DFT results

We ran r²SCAN on RhFeZr4 (P4/mcc) and found that its shear modulus is 27.5 GPa, its Young's modulus is 76.6 GPa, its Poisson ratio is 0.39, its density is 7.44 g/cm³, its hydrostatic bulk modulus is 118 GPa and its universal anisotropy index is 1.4.
We ran r²SCAN on ZnB2S4O16 (P21/c) and found that its shear modulus is 29.7 GPa, its Young's modulus is 75.2 GPa, its Poisson ratio is 0.27, its density is 2.89 g/cm³, its hydrostatic bulk modulus is 44.2 GPa and its universal anisotropy index is 2.1.
We ran r²SCAN on AgTlS (Pnma) and found that its shear modulus is 10.7 GPa, its Young's modulus is 29.1 GPa, its Poisson ratio is 0.36, its density is 7.84 g/cm³, its hydrostatic bulk modulus is 29.4 GPa and its universal anisotropy index is 1.6.
We ran r²SCAN on InGeO3 (P-31m) and found that its shear modulus is 47.7 GPa, its Young's modulus is 126 GPa, its Poisson ratio is 0.32, its density is 5.36 g/cm³, its hydrostatic bulk modulus is 113 GPa and its universal anisotropy index is 0.77.
We ran r²SCAN on Zn3Cu2La3 (Cmcm) and found that its shear modulus is 16.2 GPa, its Young's modulus is 44.1 GPa, its Poisson ratio is 0.36, its density is 6.90 g/cm³, its hydrostatic bulk modulus is 51.4 GPa and its universal anisotropy index is 0.63.
We ran r²SCAN on In3Pt2Y (P6/mmm) and found that its shear modulus is 43.6 GPa, its Young's modulus is 116 GPa, its Poisson ratio is 0.33, its density is 10.7 g/cm³, its hydrostatic bulk modulus is 108 GPa and its universal anisotropy index is 0.36.
When Co4FeHf5 (P4/mmm) is calculated with r²SCAN, the shear modulus is 82.9 GPa, the Young's modulus is 210 GPa, the Poisson ratio is 0.27, the density is 12.4 g/cm³, the hydrostatic bulk modulus is 152 GPa and the universal anisotropy index is 0.03.
We ran r²SCAN on TiSc6S8 (Fm-3m) and found that its shear modulus is 59.1 GPa, its Young's modulus is 147 GPa, its Poisson ratio is 0.24, its density is 3.44 g/cm³, its hydrostatic bulk modulus is 95.9 GPa and its universal anisotropy index is 0.94.
We ran r²SCAN on Al3RhZr2 (R-3m) and found that its shear modulus is 90.1 GPa, its Young's modulus is 224 GPa, its Poisson ratio is 0.24, its density is 5.94 g/cm³, its hydrostatic bulk modulus is 143 GPa and its universal anisotropy index is 0.01.
We ran r²SCAN on bcc rubidium and found that its shear modulus is 0.9 GPa, its Young's modulus is 2.5 GPa, its Poisson ratio is 0.34, its density is 1.50 g/cm³, its hydrostatic bulk modulus is 2.6 GPa and its universal anisotropy index is 4.2. When it is measured, the shear modulus is 0.91 GPa (bcc, 298 K, annealed), the Young's modulus is 2.35 GPa (bcc, 300 K, annealed), the Poisson's ratio is 0.29 (bcc), the density is 1532 kg/m³ (bcc, 293 K) and the bulk modulus is 2.5 GPa (bcc).
We ran r2SCAN+U on NaFeAsO4F (C2/c) and found that its shear modulus is 45.9 GPa, its Young's modulus is 116 GPa, its Poisson ratio is 0.27, its density is 4.05 g/cm³, its hydrostatic bulk modulus is 81.3 GPa and its universal anisotropy index is 0.85.
We ran r²SCAN on PtPdCa2 (Fm-3m) and found that its shear modulus is 26.4 GPa, its Young's modulus is 70.5 GPa, its Poisson ratio is 0.34, its density is 7.54 g/cm³, its hydrostatic bulk modulus is 71.3 GPa and its universal anisotropy index is 0.51.
When corundum-type gallium(III) oxide is calculated with r²SCAN, the shear modulus is 104 GPa, the Young's modulus is 271 GPa, the Poisson ratio is 0.31, the density is 6.46 g/cm³, the hydrostatic bulk modulus is 234 GPa and the universal anisotropy index is 0.32. In experiments on it, the density is 6.4666 g/cm³ (α, corundum) and the bulk modulus is 220 GPa (powder, synchrotron X-ray diffraction in a diamond-anvil cell). In experiments on Ga2O3 (C2/m), the shear modulus is 79.9 GPa (single crystal, resonant ultrasound spectroscopy) and the Poisson's ratio is 0.31 (single crystal, resonant ultrasound spectroscopy). In experiments on Ga2O3 (R-3c), the Young's modulus is 283.4 GPa (film, (0001) face, nanoindentation).
We ran r²SCAN on AuPd2Ba5 (I4/mcm) and found that its shear modulus is 7.9 GPa, its Young's modulus is 21.3 GPa, its Poisson ratio is 0.35, its density is 6.29 g/cm³, its hydrostatic bulk modulus is 24.1 GPa and its universal anisotropy index is 0.78.
We ran r²SCAN on Ag12Sr (I4/mmm) and found that its shear modulus is 22.9 GPa, its Young's modulus is 62.9 GPa, its Poisson ratio is 0.37, its density is 9.11 g/cm³, its hydrostatic bulk modulus is 82.8 GPa and its universal anisotropy index is 0.85.
We ran r²SCAN on In5Pd2Y (Immm) and found that its shear modulus is 27.1 GPa, its Young's modulus is 73.5 GPa, its Poisson ratio is 0.36, its density is 8.19 g/cm³, its hydrostatic bulk modulus is 84.1 GPa and its universal anisotropy index is 0.12.